Sr2Pb2CuFeO6 (Pnc2): calculated and measured properties

Volume: calculated: DFT-HSE06 15.57 Å³/atom; r2SCAN+U 15.53 Å³/atom | lab: 15.34 Å³/atom (diffraction)